{"formula": "Al3GaSc4N8", "sg": "Pm", "xc": "PET-OMAD-S (machine-learned potential)", "compression modulus [GPa]": 214}
{"formula": "Ni3Pt3Pd2", "sg": "Pmmm", "xc": "EAM (force field)", "compression modulus [GPa]": 219}
{"formula": "hexagonal diamond (C)", "expt.": "C (diamond, Fd-3m): bulk modulus = 442 GPa (isothermal)", "xc": "DFT-PBEsol", "compression modulus [GPa]": 454}
{"formula": "Ba2ZrSnO6", "sg": "P4/mmm", "xc": "rigid-ion Morse (force field)", "compression modulus [GPa]": 167}
{"formula": "half-Heusler SnNiTi", "expt.": "bulk modulus = 124.9 GPa", "xc": "MACE-MPA-0+D3(BJ) (machine-learned potential)", "compression modulus [GPa]": 143}
{"formula": "SbO", "sg": "Pm-3m", "xc": "DFT-PBEsol", "compression modulus [GPa]": 118}
{"formula": "Ga2InScO6", "sg": "R3", "xc": "MACE-MPA-0 (machine-learned potential)", "compression modulus [GPa]": 176}
{"formula": "NbSnO4", "sg": "R-3m", "xc": "SevenNet-l3i5 (machine-learned potential)", "compression modulus [GPa]": 129}